Calculated properties

According to r²SCAN, NaCl-type BaS (110) (thickness t = 13.7 Å) has a computed energy gap of 2.22 eV. As measured, bulk BaS (rock salt, Fm-3m) has a band gap of 3.78 eV (indirect). According to PW91, the Sn$_{\mathrm{Ga}}$ defect in beta-GaSe [P6$_{3}$/mmc, No. 194] (substituted fraction x = 1/16) (remark: doubtful) has a computed max. energy gap near E$_{F}$ of 0.270 eV. In experiments on undoped GaSe (P63/mmc), the band gap is 2.0 eV. At the PBE level, the As$_{\mathrm{Te}}$ defect (site 1 of 3) in WMoSTe$_{3}$ [P3m1, No. 156] (substituted fraction x = 1/12) (remark: doubtful: it includes the strain energy of another functional's geometry) shows a substitution energy of 0.61 eV. According to HSE06, RbKBrI [R3m, No. 160] has a computed max. energy gap near E$_{F}$ of 5.115 eV and a computed HOMO-LUMO energy gap ΔE$_{HL}$ of 5.115 eV. According to PBEsol, ordered Sn$_{0.25}$Si$_{0.75}$ [Fmm2, No. 42] has a lattice constant a of 4.020 Å, a lattice parameter b of 9.611 Å and a lattice constant c of 10.16 Å. According to WC, the Vac$_{\mathrm{Ta}}$ (q = 0) defect (site 2 of 2) in Ta$_{3}$NbSi$_{4}$C$_{8}$ [I-4m2, No. 119] (32-atom host supercell) has a D(E) averaged from about 0.4 eV below to about 0.4 eV above E$_{F}$ of 0.348 states/eV per atom. At the PBEsol+D3(BJ) level, α-PbO2-type SnO2 [Pbcn] shows a computed energy gap of 0.89 eV. Measurements on SnO2 (Pbcn) find a band gap of 3.74 eV (film, optical transmission). According to r²SCAN, the Vac$_{\mathrm{O}}$ (q = 0) defect (site 2 of 2) in 4H-BaRuO$_{3}$ [P6$_{3}$/mmc, No. 194] (40-atom simulation cell, with respect to the elemental phases) (remark: doubtful: it includes the strain energy of another functional's geometry) has an E$_{form}$ of 4.32 eV.